Calculated properties

At the rMS-RPBEl level, SrPtS2O (space group Cmcm) (remark: doubtful: it includes the strain energy of another functional's geometry) shows a ΔHf of -0.93 eV/atom.
According to hybrid DFT (HSE06), Cr2OTeI2 (space group Pmmn) (under 1 GPa) has a largest single-site spin moment (m_max) of 2.833 μB.
According to WC, PbCa3H2 (space group Cmcm) has an average volume per atom of 21.6 Å3/atom. In the lab, it shows a volume of 22.45 Å³/atom (296 K, diffraction).
According to HSE06+D3(BJ), XeC2O4F2 (space group C2/m) (at 6 GPa) has a calculated band gap Eg of 4.42 eV.
According to hybrid DFT (HSE06), MgCa4Te5 (space group R-3m) (under 3 GPa) has a calculated smallest direct gap of 3.108 eV.
At the r²SCAN+rVV10 level, CrVB4 (space group Pmma) (keeping the VWB4 lattice) shows a net spin moment of 0.40 Bohr magnetons per atom.
At the DFT (r2SCAN) level, ZrCdN2 (space group I41/amd) shows an electron effective mass of 0.23 m₀.
At the DFT (PBEsol) level, AlPd3CoNi (space group P-6m2) (keeping the NiAuPd3Al lattice) shows a net spin moment of 0.42 Bohr magnetons per atom.
According to SevenNet-l3i5 (machine-learned potential), NiNb2 (space group P4/nmm) has a ΔHf of -0.12 eV/atom.
At the DFT (PBEsol) level, TaAg2LiSe4 (space group P-42m) shows a calculated band gap Eg of 1.40 eV.
According to DFT (PBEsol), MgScAl6 (space group P4/mmm) has an electronic DOS in a window of about ±0.2 eV centered on the Fermi energy of 0.408 states/eV per atom, a GH of 52.53 GPa, a Young's modulus (Voigt–Reuss–Hill average) of 129.5 GPa, a c11 of 151.7 GPa, a c12 of 42.28 GPa and a c13 of 47.40 GPa.
According to r²SCAN+D3(BJ), TiHf2Se6 (space group C2/m) (+1% uniaxial strain parallel to [010]) has a strain energy of 0.812 meV/atom and a uniaxial normal stress (compression negative) of 1.172 GPa.